{"formula": "ordered Nb0.5Ta0.5C", "sg": "P4/mmm, tetragonal", "xc": "PBEsol", "E_form [eV/atom]": -0.65}
{"formula": "SnTiPb2O6", "sg": "P4/mmm, tetragonal", "xc": "PBEsol", "E_form [eV/atom]": -1.92}
{"formula": "WNbAl10", "sg": "P312", "xc": "SevenNet-l3i5 (machine-learned potential)", "E_form [eV/atom]": -0.21}
{"formula": "Bi3InS3Se3", "sg": "R3m", "xc": "LDA", "remark": "doubtful: it includes the strain energy of another functional's geometry", "E_form [eV/atom]": -0.48}
{"formula": "Al2B3N4P", "sg": "Imm2, orthorhombic", "xc": "PET-OMat-S+D3(BJ) (machine-learned potential)", "E_form [eV/atom]": -0.89}
{"formula": "ThAu2Ge2", "sg": "P4/nmm", "xc": "SevenNet-0 (machine-learned potential)", "remark": "doubtful: it relaxed to a cell whose proportions differ from the given one's by over 8%", "E_form [eV/atom]": -0.48}
{"formula": "ordered Ga0.8Al0.2P", "sg": "I-4, tetragonal", "xc": "PBE+D3", "E_form [eV/atom]": -0.48}
{"formula": "PTaO4", "sg": "Cmmm, orthorhombic", "xc": "LDA", "E_form [eV/atom]": -2.52}
{"formula": "K2SnCl6", "sg": "P21/c", "xc": "RPBE", "remark": "doubtful: it includes the strain energy of another functional's geometry", "E_form [eV/atom]": -1.42, "measured": "K2SnCl6 (Fm-3m): formation enthalpy = -1482 kJ/mol (powder, 298 K, experimental value quoted from the HSC Chemistry 8 database)"}
{"formula": "Ta2O5 (tantalum pentoxide)", "sg": "I4/mmm, tetragonal", "xc": "r2SCAN", "remark": "doubtful: it includes the strain energy of another functional's geometry", "E_form [eV/atom]": -2.90, "measured": "Ta2O5 (phase not stated): formation enthalpy = -2031.8 kJ/mol, or -3.0083 eV/atom"}
{"formula": "CaBa2Si6", "sg": "P-3m1, trigonal", "xc": "PBE+D3", "remark": "doubtful: it includes the strain energy of another functional's geometry", "E_form [eV/atom]": -0.39}
{"formula": "Tl3Ru", "sg": "P42/mnm, tetragonal", "xc": "r2SCAN", "E_form [eV/atom]": 0.16}
{"formula": "TaAsCl", "sg": "P-3m1, trigonal", "xc": "PBE+D3(BJ)", "E_form [eV/atom]": -0.47}
{"formula": "Al3Nb2C4", "sg": "P63/mmc, hexagonal", "xc": "LDA", "remark": "doubtful: it includes the strain energy of another functional's geometry", "E_form [eV/atom]": -0.31}
{"formula": "Ga4Au", "sg": "Ccce, orthorhombic", "xc": "r2SCAN", "E_form [eV/atom]": -0.06}
{"formula": "ordered Si0.5Sn0.5", "sg": "P-3m1, trigonal", "xc": "PBEsol", "E_form [eV/atom]": 0.22}
{"formula": "MgSiP2", "sg": "P3m1", "xc": "PET-OMat-S (machine-learned potential)", "E_form [eV/atom]": -0.23}
{"formula": "InZnY6C2", "sg": "P4/mmm, tetragonal", "xc": "MACE-MPA-0 (machine-learned potential)", "E_form [eV/atom]": -0.43}
{"formula": "Ru4YLaP4", "sg": "C2/m, monoclinic", "xc": "MACE-MPA-0 (machine-learned potential)", "E_form [eV/atom]": -1.04}
{"formula": "PbSiGe2", "sg": "P-4m2", "xc": "LDA", "remark": "doubtful: it includes the strain energy of another functional's geometry", "E_form [eV/atom]": 0.22}
{"formula": "ordered ZrS1.25Se0.75", "sg": "Cm, monoclinic", "xc": "SevenNet-0 (machine-learned potential)", "E_form [eV/atom]": -1.43}
{"formula": "ReCrCa3Se7", "sg": "I4mm, tetragonal", "xc": "PET-OMat-S (machine-learned potential)", "E_form [eV/atom]": -0.80}
{"formula": "Ni2NaK2O4", "sg": "C2/c, monoclinic", "xc": "PBE+U", "E_form [eV/atom]": -1.32}
{"formula": "Ga2In2SSe3", "sg": "P3m1, trigonal", "xc": "PBE+D3(BJ)", "E_form [eV/atom]": -0.52}
{"formula": "CaTiO3 (calcium titanate)", "sg": "P4mm, tetragonal", "xc": "r2SCAN+rVV10", "remark": "doubtful: it relaxed to a cell whose proportions differ from the given one's by over 8%", "E_form [eV/atom]": -3.46, "measured": "CaTiO3 (Pnma): formation enthalpy = -1660.6 kJ/mol (298 K)"}
{"formula": "NaYPd10", "sg": "P6/mmm", "xc": "PBE", "E_form [eV/atom]": -0.25}
{"formula": "AlBNSb", "sg": "R3m", "xc": "PBEsol", "E_form [eV/atom]": -0.23}
{"formula": "MnNiP2O8", "sg": "P21/m", "xc": "PBE+U", "E_form [eV/atom]": -2.21}
{"formula": "AlAuSSe", "sg": "Pmm2, orthorhombic", "xc": "PBE+D3(BJ)", "E_form [eV/atom]": -0.30}
{"formula": "NiSb (nickel antimonide)", "sg": "F-43m, cubic", "xc": "PBE", "E_form [eV/atom]": 0.18, "measured": "NiSb (P63/mmc): formation enthalpy = -20 kcal/mol (298 K)"}
{"formula": "Ni3Co5Fe8", "sg": "P2/m, monoclinic", "xc": "PBEsol", "remark": "doubtful: it includes the strain energy of another functional's geometry", "E_form [eV/atom]": 0.02}
{"formula": "ScGaSi2O7", "sg": "C2, monoclinic", "xc": "MACE-MPA-0 (machine-learned potential)", "E_form [eV/atom]": -2.89}